Calculated properties

Pt (Fm-3m), +0.75% biaxial strain in the (111) plane by GFN1-xTB (tight binding) → cell volume per atom 17 Å^3/atom [experiment: unstrained Pt (Fm-3m): volume = 15.09 Å³/atom (diffraction)]
TiMoS4 (R3m, rhombohedral) by HSE06+D3(BJ) → cell volume per atom 17 Å^3/atom
A15 Ta3Sn, -1.5% [111] uniaxial strain by DFT-r2SCAN → cell volume per atom 19 Å^3/atom [experiment: unstrained Ta3Sn (Pm-3n): volume = 18.36 Å³/atom (diffraction)]
Ba2LaTaO6 (P21/c, monoclinic) by DFT-PBEsol → cell volume per atom 16 Å^3/atom
FeRh2Pb (I4/mmm, tetragonal) by DFT-PBEsol → cell volume per atom 15 Å^3/atom
AgCaYF6 (P3, trigonal) by mBEEF → cell volume per atom 13 Å^3/atom
CuPt-ordered In0.5Ga0.5P by DFT-PBEsol → cell volume per atom 23 Å^3/atom
YAlCO (R-3m) by DFT-HSE06 → cell volume per atom 13 Å^3/atom